DFT results

| crystal | symmetry | method | computed bandgap [eV] | experiment |
|---|---|---|---|---|
| In2SbP | P-4m2 | evGW0 | 0.47 | - |
| marcasite-type RuTe2 | Pnnm | QSGW | 0.87 | RuTe2 (Pa-3): band gap = 0.39 eV (single crystal, optical absorption) |